Relaxed structures from a DFT study of Bi on S's site in CdS (P63mc)

They can include metastable forms and reference structures, such as a clean host or a free molecule. Learned potentials proposed many of the starting structures, and made any amorphous part.

A periodic cell (BiCd24S23, charge -1), relaxed in r2SCAN+rVV10:
48
Lattice="8.2872 0 -6.7361 -4.1436 7.1769 -6.7361 4.1436 7.1769 6.7361" pbc="T T T"
Cd 4.175 4.856 -10.091
Cd 1.929 8.302 -10.016
S 4.163 4.78 -7.557
S 1.996 8.337 -7.472
S 6.259 8.322 -7.458
Cd 4.13 9.554 -6.858
Cd 2.067 5.936 -6.738
Cd 6.245 5.924 -6.662
Cd -0.071 9.541 -6.669
Cd 6.222 13.193 -6.665
S 4.154 9.563 -4.278
S 4.071 2.388 -4.244
Bi 8.298 2.395 -4.209
S -2.021 5.936 -4.244
S 2.154 5.966 -4.209
S 0.095 9.558 -4.152
S 8.282 9.642 -4.201
S 6.202 6.05 -4.145
S 6.169 13.088 -4.147
Cd 0.065 4.798 -3.463
Cd 4.203 4.737 -3.353
Cd 2.156 8.35 -3.382
Cd 6.214 8.445 -3.386
Cd 4.093 11.905 -3.386
Cd 8.333 4.961 -3.272
Cd -1.918 8.288 -3.26
S -0.014 4.83 -0.951
S 2.091 1.168 -0.937
S 10.307 8.334 -0.937
S 4.121 4.746 -0.819
S 2.068 8.359 -0.845
S 6.202 8.366 -0.847
S 4.123 11.947 -0.846
S -0.03 11.972 -0.826
S 8.283 4.835 -0.733
Cd -0.019 2.394 -0.205
Cd 2.038 5.949 -0.025
Cd 6.169 5.976 0.007
Cd 8.301 9.549 -0.029
Cd 0.018 9.584 0.007
Cd 4.133 9.558 -0.027
Cd 2.051 13.177 -0.029
S 6.176 5.941 2.535
S 2.117 6.07 2.494
S 4.153 9.582 2.496
Cd 6.194 8.334 3.288
Cd 2.062 8.437 3.293
Cd 4.088 4.77 3.373

A periodic cell (BiCd24S23, charge +1, atomic moments summing to 1.4 μB), relaxed in r2SCAN+rVV10:
48
Lattice="8.2872 0 -6.7361 -4.1436 7.1769 -6.7361 4.1436 7.1769 6.7361" pbc="T T T"
Cd 4.155 4.799 -10.081
Cd 1.715 8.249 -9.904
S 4.146 4.795 -7.562
S 6.216 8.355 -7.584
S 2.07 8.355 -7.459
Cd 4.162 9.599 -6.77
Cd 2.068 5.93 -6.701
Cd 6.209 5.963 -6.714
Cd 8.279 9.579 -6.746
Cd 6.24 13.195 -6.697
Bi 8.306 2.399 -4.252
S 4.122 2.46 -4.262
S -2.025 5.86 -4.248
S 2.068 5.992 -4.178
S 6.159 6.085 -4.199
S 0.07 9.619 -4.182
S 4.147 9.594 -4.239
S 8.268 9.606 -4.218
S 6.224 13.173 -4.17
Cd 0.052 4.727 -3.372
Cd 4.149 4.826 -3.351
Cd 2.134 8.379 -3.361
Cd 6.203 8.455 -3.35
Cd 4.135 11.951 -3.385
Cd -1.725 8.135 -3.322
Cd 8.199 5.034 -3.192
S 2.213 1.12 -0.958
S 10.32 8.35 -0.919
S 4.164 11.938 -0.856
S -0.017 4.753 -0.828
S 4.12 4.779 -0.829
S 2.049 8.363 -0.831
S 6.204 8.37 -0.826
S -0.019 11.971 -0.812
S 8.28 4.849 -0.704
Cd 0.077 2.264 -0.428
Cd 8.284 9.57 -0.064
Cd 4.136 2.419 0.035
Cd 2.047 5.971 -0.015
Cd 6.154 5.994 0.025
Cd 4.126 9.558 -0.024
Cd 2.091 13.118 -0.047
S 2.038 5.969 2.52
S 6.201 5.953 2.544
S 4.142 9.536 2.517
Cd 6.231 8.353 3.246
Cd 2.035 8.371 3.273
Cd 4.109 4.832 3.405

A periodic cell (BiCd24S23, charge +3), relaxed in r2SCAN+rVV10:
48
Lattice="8.2872 0 -6.7361 -4.1436 7.1769 -6.7361 4.1436 7.1769 6.7361" pbc="T T T"
Cd 1.594 8.133 -9.95
S 2.095 8.375 -7.551
S 4.136 4.755 -7.547
S 6.275 8.306 -7.325
Cd 4.174 9.636 -6.938
Cd 2.072 5.942 -6.772
Cd 6.198 5.835 -6.641
Cd 8.332 9.616 -6.614
Cd 6.301 13.24 -6.642
S 3.983 9.638 -4.374
S 4.14 2.453 -4.304
S -2.141 5.915 -4.338
S 1.95 5.955 -4.243
S 6.049 5.989 -4.152
S -0.381 9.604 -4.246
Bi 9.473 3.098 -4.079
S 8.26 9.461 -4.106
S 6.263 13.106 -4.142
Cd -0.079 4.564 -3.624
Cd 6 8.473 -3.475
Cd 2.131 8.3 -3.424
Cd 4.123 11.953 -3.398
Cd 3.993 4.768 -3.296
Cd 8.315 11.886 -3.307
Cd 0.044 12.02 -3.269
Cd 10.377 8.5 -3.205
Cd 8.085 5.814 -2.839
Cd -1.312 7.642 -2.822
S -0.103 4.839 -1.084
S 2.101 1.181 -0.997
S 6.22 8.323 -0.943
S 1.991 8.403 -0.93
S 4.147 11.947 -0.877
S 4.043 4.763 -0.78
S -0.036 11.946 -0.793
S 10.5 8.438 -0.724
S 8.269 4.944 -0.585
Cd 1.932 6.003 -0.188
Cd 4.137 9.533 -0.186
Cd 2.079 13.182 -0.151
Cd 4.12 2.344 -0.085
Cd 8.282 9.515 -0.11
Cd 0.196 2.535 -0.027
Cd 6.036 6.016 0.066
S 4.079 9.363 2.348
S 1.89 5.663 2.423
S 6.181 5.97 2.558
Cd 6.219 8.398 3.232

A periodic cell (BiCd24S23, charge +3, atomic moments summing to 1.3 μB), relaxed in r2SCAN+rVV10:
48
Lattice="8.2872 0 -6.7361 -4.1436 7.1769 -6.7361 4.1436 7.1769 6.7361" pbc="T T T"
Cd 4.151 4.746 -10.042
Cd 1.681 8.159 -9.951
S 4.13 4.745 -7.544
S 2.079 8.329 -7.541
S 6.202 8.353 -7.497
Cd 2.084 5.934 -6.689
Cd 6.176 5.934 -6.746
Cd 0.04 9.546 -6.709
Cd 4.12 9.534 -6.742
Cd 8.268 9.566 -6.71
Cd 6.258 13.101 -6.676
Bi 9.171 3.174 -4.619
S 4.179 2.459 -4.261
S -2.155 5.986 -4.269
S 2.047 5.969 -4.167
S 6.041 6.105 -4.232
S 8.2 9.545 -4.194
S 0.131 9.569 -4.183
S 4.087 9.638 -4.228
S 6.253 13.129 -4.175
Cd -0.064 4.777 -3.55
Cd 10.235 8.373 -3.457
Cd 2.154 1.233 -3.381
Cd 4.091 4.79 -3.291
Cd 2.177 8.328 -3.29
Cd 6.086 8.483 -3.318
Cd 0.089 11.934 -3.281
Cd 4.148 11.967 -3.322
Cd -1.563 8.086 -3.137
Cd 7.961 5.503 -2.905
S -0.051 4.853 -0.966
Cd -0.098 2.374 -0.906
S 10.25 8.244 -0.929
S 2.095 1.206 -0.817
S 4.147 4.746 -0.779
S 6.168 8.328 -0.807
S 2.06 8.384 -0.759
S -0.012 11.935 -0.799
S 4.155 11.951 -0.794
S 8.243 4.808 -0.615
Cd 2.068 5.978 -0.159
Cd 8.235 9.536 -0.059
Cd 2.068 13.142 -0.073
Cd 4.145 9.575 0.032
Cd 6.12 6 0.148
S 1.927 5.569 2.472
S 6.215 6.018 2.642
S 4.105 9.466 2.603

A periodic cell (BiCd24S23, atomic moments summing to 0.7 μB), relaxed in r2SCAN+rVV10:
48
Lattice="8.2872 0 -6.7361 -4.1436 7.1769 -6.7361 4.1436 7.1769 6.7361" pbc="T T T"
Cd 4.199 4.818 -10.091
Cd 1.838 8.248 -9.893
S 4.162 4.779 -7.564
S 6.26 8.325 -7.451
S 2.03 8.361 -7.422
Cd 4.169 9.579 -6.804
Cd 2.08 5.924 -6.723
Cd 6.24 5.918 -6.672
Cd -0.075 9.562 -6.665
S 4.167 2.415 -4.254
S -2.007 5.887 -4.271
Bi 8.307 2.391 -4.24
S 2.131 5.984 -4.202
S 6.161 6.086 -4.16
S 4.128 9.6 -4.245
S 8.289 9.617 -4.203
S 6.23 13.145 -4.172
S -0.002 9.557 -4.147
Cd 0.074 4.757 -3.459
Cd 2.102 8.379 -3.384
Cd 6.2 8.471 -3.376
Cd 4.13 11.953 -3.389
Cd 4.177 4.778 -3.337
Cd 8.222 4.986 -3.241
Cd -1.938 8.17 -3.224
S 2.117 1.174 -0.954
S 10.323 8.337 -0.955
S -0.015 4.824 -0.947
S 4.146 11.961 -0.856
S 4.118 4.757 -0.811
S 2.07 8.364 -0.848
S 6.208 8.371 -0.84
S -0.017 11.97 -0.833
S 8.283 4.841 -0.723
Cd -0.008 2.384 -0.261
Cd 8.307 9.544 -0.064
Cd 2.064 13.176 -0.059
Cd 2.031 5.961 -0.031
Cd 6.161 5.984 0.01
Cd 10.38 6.021 0.03
Cd 0.028 9.587 0.007
Cd 4.133 9.567 -0.041
S 2.059 5.986 2.5
S 6.193 5.956 2.535
S 4.171 9.541 2.485
Cd 2.068 8.38 3.264
Cd 6.247 8.358 3.266
Cd 4.106 4.788 3.372

A periodic cell (BiCd24S23, charge +2, atomic moments summing to 0.7 μB), relaxed in r2SCAN+rVV10:
48
Lattice="8.2872 0 -6.7361 -4.1436 7.1769 -6.7361 4.1436 7.1769 6.7361" pbc="T T T"
Cd 4.156 4.835 -10.078
Cd 1.697 8.252 -9.922
S 4.152 4.755 -7.572
S 2.108 8.38 -7.519
S 6.269 8.324 -7.381
Cd 2.094 5.95 -6.763
Cd 6.223 5.89 -6.712
Cd -0.001 9.529 -6.682
Cd 4.189 9.559 -6.745
Cd 6.29 13.129 -6.689
S 4.142 2.441 -4.285
Bi 8.751 2.78 -4.268
S -2.132 6.023 -4.304
S 2.135 5.983 -4.246
S 6.091 6.069 -4.196
S 0.162 9.455 -4.171
S 8.236 9.616 -4.209
S 4.123 9.655 -4.215
S 6.238 13.215 -4.178
Cd -0.001 4.847 -3.636
Cd 2.089 1.229 -3.403
Cd 6.143 8.474 -3.375
Cd 4.102 12.024 -3.398
Cd 4.111 4.766 -3.294
Cd 2.218 8.305 -3.292
Cd -0.022 11.822 -3.335
Cd -1.699 8.164 -3.09
Cd 8.035 5.474 -2.871
S -0.099 4.837 -1.112
S 2.089 1.234 -0.891
S 6.213 8.334 -0.858
S 10.326 8.284 -0.926
S 4.145 11.989 -0.865
S 4.125 4.732 -0.786
S 2.094 8.277 -0.758
S 0 11.933 -0.833
S 8.239 4.855 -0.544
Cd -0.066 2.459 -0.316
Cd 1.962 5.85 -0.119
Cd 8.278 9.534 -0.084
Cd 4.152 9.582 -0.124
Cd 2.064 13.197 -0.109
Cd 0.077 9.563 0.003
Cd 6.07 6.024 0.131
S 1.775 5.105 2.379
S 4.195 9.574 2.419
S 6.097 5.997 2.63
Cd 2.089 8.806 3.396

A periodic cell (BiCd24S23, charge +2, atomic moments summing to 2.1 μB), relaxed in r2SCAN+rVV10:
48
Lattice="8.2872 0 -6.7361 -4.1436 7.1769 -6.7361 4.1436 7.1769 6.7361" pbc="T T T"
Cd 4.154 4.766 -10.063
Cd 1.65 8.137 -9.928
S 4.133 4.781 -7.553
S 2.056 8.346 -7.503
S 6.227 8.363 -7.513
Cd 4.138 9.56 -6.76
Cd 2.063 5.931 -6.701
Cd 6.182 5.953 -6.723
Cd 6.228 13.141 -6.721
Bi 8.293 2.382 -4.269
S 4.122 2.438 -4.246
S -2.084 5.939 -4.241
S 2.077 6.001 -4.183
S 6.169 6.013 -4.203
S 0.061 9.619 -4.198
S 4.147 9.576 -4.244
S 8.27 9.573 -4.187
S 6.224 13.106 -4.201
Cd 0.022 4.783 -3.429
Cd 2.129 8.384 -3.358
Cd 6.188 8.419 -3.358
Cd 4.131 11.92 -3.359
Cd 4.123 4.801 -3.331
Cd 0.033 11.992 -3.316
Cd 8.301 5.283 -3.201
Cd -1.626 8.129 -3.196
S 2.136 1.159 -0.874
S -0.016 4.834 -0.87
S 10.293 8.326 -0.884
S 4.137 4.775 -0.822
S 8.272 4.791 -0.783
S 2.058 8.387 -0.835
S 6.195 8.351 -0.836
S 4.155 11.939 -0.836
S -0.012 11.958 -0.81
Cd -0.005 2.371 -0.62
Cd 2.079 5.998 -0.058
Cd 4.138 2.418 0.019
Cd 6.175 5.985 0.025
Cd 0.02 9.585 0.031
Cd 4.137 9.553 -0.005
Cd 8.249 9.564 -0.049
Cd 2.084 13.118 -0.048
S 2.134 5.981 2.484
S 6.236 5.968 2.544
S 4.149 9.563 2.547
Cd 2.054 8.381 3.292
Cd 6.223 8.354 3.302

A periodic cell (BiCd24S23, charge +3), relaxed in r2SCAN+rVV10:
48
Lattice="8.2872 0 -6.7361 -4.1436 7.1769 -6.7361 4.1436 7.1769 6.7361" pbc="T T T"
Cd 4.133 4.787 -9.976
Cd 1.671 8.142 -9.974
S 2.097 8.324 -7.55
S 4.137 4.787 -7.479
S 6.149 8.321 -7.462
Cd 4.106 9.586 -6.689
Cd 8.15 9.623 -6.665
Cd 6.201 13.099 -6.723
Cd 6.185 5.935 -6.611
Cd 2.075 5.956 -6.631
S 4.126 2.455 -4.219
S -2.099 5.922 -4.177
S -0.097 9.634 -4.236
S 4.092 9.573 -4.186
S 8.112 9.624 -4.166
S 6.249 13.117 -4.203
S 2.037 6.017 -4.091
S 6.244 6.027 -4.118
Cd 0.002 4.733 -3.48
Cd 10.003 8.222 -3.463
Cd 4.165 4.84 -3.384
Cd 2.038 8.444 -3.376
Cd 4.208 11.904 -3.269
Cd 0.134 12.038 -3.301
Cd 8.017 4.508 -3.216
Cd 6.102 8.391 -3.249
Cd -1.66 8.078 -3.094
Cd -0.207 2.264 -1.205
S 4.208 4.749 -0.866
S 10.119 8.248 -0.925
S 1.974 8.585 -0.852
S 2.028 1.173 -0.825
S 8.258 4.76 -0.785
S -0.025 11.971 -0.82
S 0.042 4.767 -0.686
S 6.088 8.367 -0.73
S 4.147 11.982 -0.738
Cd 2.292 6.225 -0.318
Cd 4.181 2.354 -0.095
Cd 6.218 5.98 0.046
Cd 8.169 9.572 -0.016
Cd 2.04 13.13 0.004
Cd 4.083 9.615 0.101
Bi 1.399 3.549 1.432
S 2.208 5.914 2.302
S 6.331 5.957 2.564
S 4.001 9.437 2.717
Cd 6.257 8.333 3.309

A periodic cell (BiCd24S23, charge +3), relaxed in r2SCAN+rVV10:
48
Lattice="8.2872 0 -6.7361 -4.1436 7.1769 -6.7361 4.1436 7.1769 6.7361" pbc="T T T"
Cd 2.265 8.342 -9.95
S 4.134 4.789 -7.564
S 6.256 8.486 -7.618
S 2.171 8.359 -7.495
Cd 6.153 6.131 -6.902
Cd 2.074 5.964 -6.694
Cd 0.094 9.573 -6.74
Cd 4.184 9.582 -6.65
Cd 6.31 13.142 -6.659
Bi 6.738 3.293 -5.382
S 4.322 2.423 -4.304
S 6.297 5.859 -4.284
S -2.056 5.915 -4.205
S 2.078 6.023 -4.165
S 0.122 9.598 -4.224
S 4.26 9.503 -4.149
S 8.35 9.52 -4.131
S 6.277 13.208 -4.149
Cd 0.048 4.77 -3.435
Cd 8.291 11.929 -3.351
Cd 4.099 4.827 -3.342
Cd -1.613 8.155 -3.297
Cd 6.297 8.324 -3.322
Cd 2.171 8.404 -3.289
Cd 0.082 11.941 -3.278
Cd 4.287 11.88 -3.289
Cd 8.414 4.759 -3.204
Cd 0.233 2.236 -1.241
S 2.339 1.04 -0.94
S 4.161 4.741 -0.853
S 0.015 4.738 -0.768
S 8.381 4.771 -0.755
S 6.143 8.213 -0.813
S 2.077 8.312 -0.759
S 10.396 8.376 -0.757
S 0.04 11.933 -0.776
S 4.219 11.852 -0.761
Cd 8.111 9.544 -0.193
Cd 6.238 5.835 0.021
Cd 2.129 5.925 0.026
Cd 2.141 13.049 -0.013
Cd 4.136 9.487 0.067
Cd 0.063 9.564 0.075
S 6.334 5.792 2.529
S 2.136 5.869 2.559
S 4.309 9.45 2.698
Cd 6.502 8.14 3.242
Cd 2.09 8.256 3.319

A periodic cell (BiCd24S23, charge +3, atomic moments summing to 1.3 μB), relaxed in r2SCAN+rVV10:
48
Lattice="8.2872 0 -6.7361 -4.1436 7.1769 -6.7361 4.1436 7.1769 6.7361" pbc="T T T"
Cd 4.205 4.762 -10.043
Cd 1.842 7.95 -9.802
S 6.269 8.401 -7.594
S 4.167 4.79 -7.527
S 2.145 8.303 -7.429
Cd 6.274 13.104 -6.76
Cd 6.181 6.058 -6.741
Cd 0.088 9.589 -6.704
Cd 4.21 9.557 -6.726
Cd 2.084 5.894 -6.609
Bi 7.159 3.028 -5.16
S 4.507 2.472 -4.28
S -2.043 5.936 -4.221
S 6.207 6.135 -4.196
S 4.184 9.536 -4.216
S 0.117 9.619 -4.198
S 8.335 9.581 -4.184
S 6.266 13.026 -4.238
S 2.075 5.964 -4.089
Cd 0.012 4.753 -3.381
Cd 4.194 4.879 -3.315
Cd -1.582 8.146 -3.262
Cd 2.163 8.381 -3.307
Cd 6.249 8.502 -3.276
Cd 4.196 11.859 -3.307
Cd 0.101 11.986 -3.302
Cd 8.317 5.142 -3.229
Cd 0.165 2.114 -1.231
S 2.359 1.067 -0.984
S 10.322 8.266 -0.984
S 4.177 4.747 -0.83
S 8.331 4.746 -0.813
S 2.082 8.318 -0.774
S 6.211 8.307 -0.757
S 0.06 11.947 -0.804
S 4.22 11.868 -0.782
S -0.028 4.625 -0.694
Cd 8.272 9.545 -0.166
Cd 2.1 5.912 -0.053
Cd 6.246 5.901 0.003
Cd 0.049 9.576 0.033
Cd 2.152 13.077 -0.032
Cd 4.144 9.5 0.056
S 2.159 5.862 2.475
S 6.329 5.901 2.515
S 4.303 9.481 2.669
Cd 2.061 8.261 3.161
Cd 6.519 8.27 3.186

A periodic cell (BiCd24S23, charge +2, atomic moments summing to 2.1 μB), relaxed in r2SCAN+rVV10:
48
Lattice="8.2872 0 -6.7361 -4.1436 7.1769 -6.7361 4.1436 7.1769 6.7361" pbc="T T T"
Cd 4.153 4.745 -10.049
Cd 1.612 8.1 -9.959
S 4.125 4.756 -7.541
S 2.041 8.313 -7.526
S 6.219 8.353 -7.511
Cd 4.113 9.537 -6.77
Cd 2.054 5.908 -6.694
Cd 6.172 5.942 -6.724
Cd -0.01 9.562 -6.724
Cd 8.304 9.558 -6.684
Cd 6.223 13.101 -6.723
S 4.133 9.562 -4.253
S 4.08 2.418 -4.235
Bi 8.297 2.364 -4.172
S -2.078 5.91 -4.217
S 2.072 5.981 -4.177
S 6.156 6.001 -4.202
S 8.271 9.548 -4.166
S 0.066 9.597 -4.203
S 6.218 13.067 -4.199
Cd 0.031 4.753 -3.397
Cd 2.129 8.362 -3.351
Cd 6.171 8.409 -3.359
Cd 4.12 4.783 -3.322
Cd 4.121 11.898 -3.347
Cd 0.041 11.965 -3.31
Cd 8.299 5.297 -3.208
Cd -1.601 8.099 -3.188
S 2.107 1.14 -0.837
S -0.019 4.815 -0.841
S 4.134 4.75 -0.814
S 8.258 4.772 -0.789
S 6.174 8.333 -0.837
S 10.288 8.306 -0.843
S 2.047 8.361 -0.83
S -0.009 11.927 -0.804
S 4.145 11.919 -0.828
Cd -0.022 2.361 -0.51
Cd 2.082 5.977 -0.039
Cd 6.167 5.969 0.033
Cd 4.12 9.534 0.007
Cd 8.225 9.537 -0.041
Cd 2.077 13.095 -0.023
S 2.147 5.977 2.503
S 6.236 5.958 2.552
S 4.138 9.546 2.552
Cd 6.19 8.334 3.345
Cd 2.059 8.371 3.338

A periodic cell (BiCd24S23, charge +1, atomic moments summing to 1.4 μB), relaxed in r2SCAN+rVV10 with forces of up to 0.19 eV/Å left:
48
Lattice="8.2872 0 -6.7361 -4.1436 7.1769 -6.7361 4.1436 7.1769 6.7361" pbc="T T T"
Cd 1.873 8.239 -9.765
S 4.126 4.726 -7.574
S 6.158 8.313 -7.427
S 1.982 8.321 -7.314
Cd 2.059 5.86 -6.704
Cd 6.196 5.876 -6.711
Cd 4.092 9.543 -6.655
Cd 8.258 9.562 -6.747
Cd 6.222 13.175 -6.663
Bi 8.235 2.391 -4.438
S 4.22 2.347 -4.281
S -2.148 5.982 -4.295
S 2.094 5.935 -4.186
S 6.193 5.947 -4.184
S -0.055 9.561 -4.156
S 8.241 9.554 -4.224
S 4.108 9.56 -4.136
S 6.203 13.155 -4.141
Cd -0.046 4.774 -3.569
Cd 4.134 4.699 -3.374
Cd 2.037 8.33 -3.389
Cd 6.184 8.36 -3.372
Cd 8.278 11.919 -3.365
Cd 4.112 11.955 -3.358
Cd 8.299 5.079 -3.134
Cd -1.89 8.192 -3.148
S 2.113 1.133 -1.03
S -0.072 4.815 -1.036
S 10.279 8.26 -1.036
S 2.008 8.334 -0.856
S 4.104 4.722 -0.849
S 6.191 8.321 -0.841
S -0.059 11.942 -0.831
S 4.113 11.926 -0.83
S 8.27 4.772 -0.685
Cd -0.027 2.345 -0.575
Cd 2.002 5.914 -0.137
Cd 4.101 9.514 -0.087
Cd 8.297 9.494 -0.086
Cd 2.031 13.147 -0.1
Cd 6.128 5.945 0.001
Cd 4.002 2.378 0.057
S 2.054 5.892 2.414
S 6.181 5.926 2.519
S 4.136 9.527 2.459
Cd 2.041 8.308 3.166
Cd 6.253 8.355 3.175
Cd 4.112 4.788 3.387

A periodic cell (BiCd48S47, charge -1), relaxed in r2SCAN+rVV10:
96
Lattice="0 0 13.4722 12.4308 7.1769 0 0 14.3539 0" pbc="T T T"
Cd 4.097 2.365 0.02
Cd 2.02 5.969 0.016
Cd 6.199 5.979 0.021
Cd 10.349 6.042 0.017
Cd 8.322 9.543 0.013
Cd 10.409 13.146 0.017
Cd 2.08 13.216 0.013
Cd 6.229 13.156 0.023
Cd 12.427 16.77 0.023
Bi 0.024 2.411 2.515
S 2.102 6.099 2.541
S 8.188 9.546 2.54
S 4.152 9.576 2.526
S 2.164 13.084 2.538
S 10.337 13.285 2.545
S 4.258 16.724 2.547
S 8.293 16.764 2.523
S 10.286 20.272 2.547
S 6.173 5.963 2.553
S 0.006 9.634 2.555
S 6.27 13.142 2.555
Cd 4.077 4.754 3.342
Cd 8.369 11.929 3.339
Cd 0.007 12.056 3.341
Cd 8.22 4.763 3.392
Cd 6.155 8.336 3.392
Cd 2.074 8.465 3.39
Cd 4.23 11.932 3.391
Cd 6.294 15.517 3.391
Cd 10.368 15.651 3.394
Cd 0.002 4.971 3.454
Cd 10.222 8.305 3.452
Cd 2.229 15.463 3.453
S 4.141 4.791 5.889
S 8.264 4.776 5.927
S 2.07 8.409 5.928
S 6.191 8.364 5.929
S 4.167 11.954 5.928
S 8.288 11.968 5.886
S 6.238 15.543 5.926
S 10.355 15.585 5.928
S 12.428 19.147 5.887
S 10.294 8.343 6.011
S 12.429 12.046 6.012
S 2.137 15.517 6.012
Cd 0.002 2.401 6.581
Cd 4.186 2.42 6.751
Cd 2.111 6.017 6.756
Cd 6.2 5.976 6.758
Cd 4.143 9.575 6.774
Cd 8.243 9.596 6.753
Cd 2.074 13.115 6.755
Cd 6.23 13.155 6.757
Cd 10.318 13.192 6.752
Cd 8.284 16.752 6.782
Cd 12.428 16.77 6.757
Cd 10.353 20.294 6.752
S 0.003 2.399 9.169
S 4.185 2.426 9.279
S 2.117 6.009 9.281
S 6.215 5.986 9.293
S 0 9.579 9.293
S 4.143 9.575 9.307
S 8.247 9.602 9.278
S 2.072 13.114 9.28
S 6.22 13.164 9.292
S 10.317 13.186 9.281
S 8.288 16.751 9.309
S 10.363 20.291 9.28
Cd 0.001 4.803 9.961
Cd 10.349 8.372 9.954
Cd 2.085 15.549 9.961
Cd 8.28 4.792 10.137
Cd 2.067 8.388 10.137
Cd 6.211 8.372 10.135
Cd 4.156 11.967 10.136
Cd 6.218 15.548 10.139
Cd 10.367 15.562 10.138
Cd 4.152 4.793 10.163
Cd 0.001 11.962 10.163
Cd 8.284 11.972 10.161
S 10.305 8.352 12.483
S 12.429 12.021 12.49
S 2.115 15.529 12.491
S 4.12 4.78 12.687
S 8.278 4.799 12.661
S 2.059 8.385 12.664
S 6.212 8.371 12.661
S 4.152 11.973 12.662
S 8.307 11.956 12.685
S 6.211 15.547 12.663
S 10.364 15.562 12.662
S 12.429 19.171 12.686
Cd 12.421 9.572 13.244
Cd 4.139 9.577 13.466
Cd 8.283 16.754 13.464

A periodic cell (BiCd48S47, charge +1, atomic moments summing to 1.4 μB), relaxed in r2SCAN+rVV10:
96
Lattice="0 0 13.4722 12.4308 7.1769 0 0 14.3539 0" pbc="T T T"
Bi 0.011 2.396 2.429
S 4.204 2.433 2.483
S 2.017 5.963 2.526
S 6.205 5.979 2.52
S 10.364 6.015 2.506
S 4.129 9.539 2.486
S 0.005 9.582 2.524
S 8.236 9.609 2.494
S 2.096 13.074 2.468
S 6.207 13.175 2.51
S 10.322 13.22 2.512
S 8.314 16.772 2.487
Cd 8.28 4.789 3.328
Cd 2.064 8.371 3.342
Cd 6.182 8.365 3.345
Cd 4.192 11.9 3.338
Cd 6.279 15.566 3.329
Cd 12.417 19.146 3.349
Cd 4.114 4.826 3.353
Cd 8.28 11.998 3.353
Cd 2.462 15.315 3.447
Cd 10.363 15.607 3.369
Cd 10.026 8.262 3.567
Cd 12.342 12.209 3.595
S 4.146 4.803 5.876
S 8.287 4.793 5.86
S 2.079 8.39 5.872
S 6.219 8.38 5.875
S 4.164 11.968 5.864
S 8.299 11.975 5.878
S 2.079 15.552 5.901
S 6.229 15.556 5.856
S 10.357 15.575 5.896
S 12.429 19.143 5.868
S 10.33 8.366 6.021
S 12.428 12.037 6.069
Cd 0.003 2.422 6.71
Cd 4.179 2.416 6.683
Cd 6.227 5.984 6.716
Cd 0.01 9.574 6.722
Cd 4.149 9.581 6.711
Cd 2.076 13.127 6.695
Cd 6.227 13.171 6.703
Cd 8.28 16.766 6.721
Cd 10.359 20.283 6.744
Cd 2.13 6.032 6.775
Cd 8.235 9.614 6.76
Cd 10.304 13.217 6.787
S 0.03 2.379 9.242
S 6.233 5.971 9.244
S 4.159 9.547 9.241
S 2.087 13.101 9.21
S 6.225 13.159 9.231
S 8.301 16.745 9.245
S 4.2 16.773 9.204
S 2.099 5.988 9.291
S 0.018 9.562 9.25
S 8.274 9.593 9.276
S 10.341 13.165 9.302
S 10.373 20.294 9.263
Cd 2.148 15.512 9.917
Cd 0.004 4.794 10.029
Cd 10.354 8.355 9.974
Cd 4.168 4.787 10.101
Cd 2.087 8.384 10.107
Cd 6.221 8.355 10.089
Cd 0.016 11.945 10.101
Cd 4.174 11.937 10.054
Cd 8.27 11.97 10.129
Cd 6.232 15.542 10.074
Cd 10.373 15.571 10.094
Cd 8.289 19.126 10.098
S 2.228 15.457 12.449
S 10.335 8.346 12.518
S 0.007 4.742 12.578
S 4.139 4.789 12.636
S 6.238 8.347 12.618
S 2.071 8.353 12.639
S 4.182 11.919 12.59
S -0.001 11.959 12.633
S 6.25 15.533 12.604
S 10.396 15.529 12.627
S 8.288 19.12 12.63
S 8.303 11.96 12.656
Cd 0.108 2.254 13.058
Cd 2.046 5.959 13.449
Cd 10.349 5.991 13.421
Cd 4.161 9.536 13.414
Cd 8.308 9.557 13.409
Cd 2.109 13.119 13.388
Cd 10.4 13.134 13.44
Cd 6.215 13.15 13.446
Cd 4.179 16.744 13.407
Cd 8.322 16.72 13.422
Cd 6.221 5.965 13.457
Cd 0.013 9.569 13.464
